First-principles data

Compound  Symmetry  System  measured  Method  Remark  Result
Hg2Ti3Ta2O13  C2/c  (100) surface  -  r²SCAN+U  -  surface energy 0.38 J m⁻²
AlPO4  P-1  -  AlPO4 (berlinite, P3121): formation enthalpy -1692 kJ/mol (298 K)  r²SCAN+U+rVV10  -  formation enthalpy -2.89 eV atom⁻¹
IrTi2O6  P42/mnm, no. 136  -  -  HSE  -  calculated minimum direct band gap 0.93 eV
Zr3Al3C5  P63/mmc  -  shear modulus 157 GPa (ceramic), Young's modulus 374 GPa (ceramic)  r²SCAN  -  shear modulus of elasticity 166 GPa; Young's modulus E 392 GPa
GeVO4  I41md, no. 109  (100) surface  -  r²SCAN+U  -  valence band maximum below the vacuum level 5.98 eV
TiSiO4  F-43m  -  -  HSE  -  calculated band gap 5.86 eV
Mg14Sb9  R-3m, no. 166  -  -  r²SCAN+rVV10  -  largest site-resolved magnetic moment 0.20 Bohr magnetons; magnetization 0.00 T; energy of the lowest non-ferromagnetic order relative to the ferromagnetic state -35 meV per magnetic atom
Zn2CdMg2S5  C2, no. 5  -  -  a search for surface states (r²SCAN)  may differ on a face or cut of like energy  calculated band gap of the surface at the semilocal level 2.86 eV
Ag16Ba2Li  R3m, no. 160  -  -  r²SCAN  -  V/N 20.6 Å³ per atom
Ru4WSc2Lu  Fd-3m, no. 227  -  -  r²SCAN  -  incompressibility 185 GPa
V2TeO7  Pca21, no. 29  -  -  r²SCAN  -  magnetic moment 0.00 μ_B/atom
Ba3K2Sb3  P63/mcm, no. 193  -  -  r²SCAN+rVV10  -  formation enthalpy -1.01 eV atom⁻¹
OsSc2  I4/mmm, no. 139  -  -  r²SCAN, quasi-harmonic to first order  -  coefficient of linear thermal expansion parallel to c at 300 K from DFT with the r2SCAN functional 12.9 ppm/°C
Ba3Sc2Cu6Pb2O5  Pmm2  -  -  r²SCAN  -  formation enthalpy -1.76 eV atom⁻¹
Hf3Sc2C4N  R-3m, no. 166  -  -  r²SCAN  -  magnetic moment 0.00 μ_B/atom
Cd7Hg8CuO16  C2/m, no. 12  -  -  HSE  -  formation enthalpy -0.65 eV atom⁻¹
Sn5Pt3Mg  Imm2, no. 44  -  -  GGA-PBEsol  -  V/N 21.7 Å³ per atom
SrSiO3  Cmcm  -  SrSiO3 (Pm-3m): bulk modulus 211 GPa (diamond-anvil cell P-V data)  r²SCAN+rVV10  -  incompressibility 83 GPa
La2NiIrO6  P21/c  -  -  r²SCAN+U  -  calculated density 8.34 g cm⁻³; decomposition energy ΔEd (compound minus competing phases) -4 meV/atom
AlLiCs2AsP  Pbam, no. 55  -  -  r²SCAN+rVV10  -  calculated band gap 1.73 eV
AlHg  P4/nmm, no. 129  -  -  r²SCAN  -  magnetic moment 0.00 μ_B/atom
Ge9Se2  P-3m1, no. 164  -  -  r²SCAN+rVV10  -  average surface energy of the equilibrium crystal shape 0.41 J m⁻²; percentage of total facet area from the dominant form in the equilibrium morphology 69 %; equilibrium morphology flatness 4.19; elongation of the Wulff polyhedron 1; sphericity Ψ of the equilibrium particle shape 0.66; E_f of a 5 nm nanoparticle 0.073 eV atom⁻¹
ZnBaRbIO6  F-43m, no. 216  -  -  r²SCAN  -  calculated density 6.36 g cm⁻³; decomposition energy ΔEd (compound minus competing phases) 57 meV/atom; cohesive energy (E_coh) 3.74 eV atom⁻¹
LiNa3P2O7  C2221, no. 20  -  -  HSE  -  calculated band gap 7.06 eV
TlZn8Co15S32  C2/m  no spin  -  r²SCAN  -  calculated band gap 0.94 eV
SiC  Pnma, no. 62  -  SiC (cubic, F-43m): smallest direct gap 6.0 eV (300 K)  HSE  -  calculated minimum direct band gap 3.36 eV
Ti2Ni-type CoHf2  -  compare: mixture  -  LDA against the same mixture relaxed again  -  ΔE_LDA vs. competing-phase mixture -28 meV/atom
α-ThSi2-type LaSi2  -  -  formation enthalpy -183 kJ/mol (298 K)  r²SCAN  -  formation enthalpy -0.70 eV atom⁻¹
Pt3Ca7  P63mc, no. 186  -  -  r²SCAN  -  incompressibility 37 GPa
ZrAs2O5  P-1, no. 2  -  -  r²SCAN+rVV10  -  magnetic moment 0.00 μ_B/atom
NbOsAs  F-43m  -  -  r²SCAN  -  calculated density 11.10 g cm⁻³; decomposition energy ΔEd (compound minus competing phases) 110 meV/atom; cohesive energy (E_coh) 6.23 eV atom⁻¹
Cs4NaSnWO3F9  R3m  (11-20) surface  -  r²SCAN  -  surface energy 0.26 J m⁻²